DFT results

compound & space group & case & functional & remark & result & experimental value \\
\hline
Cs2NaLiZn2O4 & Cm & - & r²SCAN & without LO-TO splitting & top optical phonon 614 cm⁻¹ & - \\
SrMgO4 & C2 & - & PBEsol & without LO-TO splitting & top optical phonon 866 cm⁻¹ & - \\
magnesium tin sulfide (Mg$_{3}$SnS$_{4}$) & P4/mmm, No. 123 & under +5.4% shear between [100] and [001] & CHGNet 0.3.0 (machine-learned potential) & - & lowest optical phonon at the zone centre (negative if imaginary) -40.54 cm⁻¹ & - \\
K₂ZnSiS₄ & I-4 & - & DD-r2SCANH & - & calculated smallest direct gap 5.422 eV & - \\
Hf3TaTi6Ir2 & R3m & - & vdW-DF3-opt2 & - & volume 17.3 Å³ per atom & - \\
silver tin antimonide (Ag$_{2}$SnSb) & Fm$\bar{3}$m, No. 225 & - & LDA & - & density of states within about 0.2 eV of the Fermi level 0.329 states/eV per atom; mean Fermi velocity 11.79 10⁵ m/s & - \\
Lu$_{2}$LiO$_{3}$H & Immm, No. 71 & - & WC & - & mean electron mass 0.40 electron masses & - \\
Ti-Au-In compound TiAuIn & P6$_{3}$/mmc, No. 194 & - & PBEsol & - & calculated band gap 0.00 eV & - \\
Cs2BaMnBr6 & P-3m1 & on the lattice of Cs2SrMnBr6 & HSE06 & - & largest spin moment on one atom 4.669 μB & - \\
NiCN$_{2}$ & R$\bar{3}$m, No. 166 & biaxially strained by -4.5% in the (0001) plane, cell otherwise fixed & r²SCAN & - & net moment 0.00 μB per atom & - \\
LaCuAl3 & Fmm2 & - & HISS & - & calculated band gap 0.00 eV & - \\
Cd2Hg2ZnSTe4 & Cm & - & Stillinger-Weber (force field) & - & bulk modulus 49 GPa & - \\
indium gallium aluminum antimonide (InGaAlSb$_{3}$) & Cmc2$_{1}$, No. 36 & - & r²SCAN & - & volume 31.1 Å³ per atom & - \\
Ga$_{4}$As$_{3}$Bi & P$\bar{4}$3m, No. 215 & - & HSE06 & - & calculated band gap 0.23 eV & - \\
CaGeO$_{3}$ perovskite & Pnma, No. 62 & biaxially strained by -2.25% in the (100) plane, cell otherwise fixed & r²SCAN & - & calculated smallest direct gap 3.557 eV & - \\
Cs$_{3}$FI$_{2}$ & P$\bar{3}$m1, No. 164 & same cell size and shape as Cs$_{3}$FBr$_{2}$ & HSE06+BSE & - & refractive index at 589 nm with excitons 1.907 & - \\
yttrium scandium aluminum nitride (YSc$_{2}$AlN$_{4}$) & R$\bar{3}$m, No. 166 & - & r2SCAN+D3(BJ)-ATM & - & static permittivity 41.8 & - \\
strontium lead selenide (SrPbSe$_{2}$) & C2/m, No. 12 & same cell size and shape as SrSnSe$_{2}$ & HSE06 & - & calculated smallest direct gap 1.310 eV & - \\
Lu4S3O4 & Amm2 & - & r²SCAN & - & lowest optical phonon at the zone centre (negative if imaginary) 82.81 cm⁻¹; mean electronic relative permittivity 5.809; long-wavelength refractive index (mean over directions) 2.410 & - \\
Sr-Pt-Sn compound Sr$_{2}$Pt$_{2}$Sn & Immm, No. 71 & - & PBEsol & - & longitudinal speed of sound in a polycrystal 3.609 km/s; transverse speed of sound in a polycrystal 1.890 km/s; elastic Debye temperature 217.0 K & - \\
SnMoS$_{2}$Te$_{2}$ & C2, No. 5 & - & LDA & doubtful: it includes the strain energy of another functional's geometry & energy of formation -0.10 eV per atom & - \\
WCaSeO$_{3}$ & P1, No. 1 & - & WC & doubtful: it includes the strain energy of another functional's geometry & energy of formation -2.08 eV per atom & - \\
yttrium nickel mercury germanide (YNiHgGe$_{2}$) & I$\bar{4}$m2, No. 119 & biaxially strained by +2.25% in the (001) plane & HISS & - & lowest optical phonon at the zone centre (negative if imaginary) 18.34 cm⁻¹ & - \\
Ga$_{3}$Rh$_{3}$WV$_{2}$Ti$_{3}$ & Imm2, No. 44 & - & PBEsol & - & volume 14.3 Å³ per atom & - \\
Mg$_{5}$SSe$_{4}$ & R3m, No. 160 & - & r2SCANh & - & volume 25.4 Å³ per atom & - \\
CoNiAgAl & Pmm2 & - & optB88-vdW & - & net moment 0.28 μB per atom & - \\
Zn$_{2}$Mg$_{3}$STe$_{4}$ & Cm, No. 8 & - & PBEsol & - & energy of formation -0.74 eV per atom & - \\
ScSbNi$_{2}$O$_{6}$ & R3, No. 146 & - & vdW-DF2 & not the ground state & largest spin moment on one atom 1.583 μB & ordered moment 1.87 μB (for Ni, in a helical model with equal moments, at 1.7 K, by neutron diffraction, on a powder) \\
Ga$_{2}$Al$_{2}$Sb$_{3}$P & Cmm2, No. 35 & - & TASK & - & hole mass (harmonic mean over directions) 0.188 m_e & - \\
platinum germanide (PtGe$_{2}$) & Pnnm, No. 58 & - & HSE12 & - & calculated band gap 0.00 eV & band gap 0 eV (metallic, no gap) \\
H$_{2}$InBr$_{5}$ & P1, No. 1 & - & vdW-DF2 & - & calculated band gap 2.16 eV & - \\
Pt$_{2}$SSe$_{3}$ & P$\bar{3}$m1, No. 164 & - & r2SCAN+rVV10 & - & energy of formation -0.46 eV per atom & - \\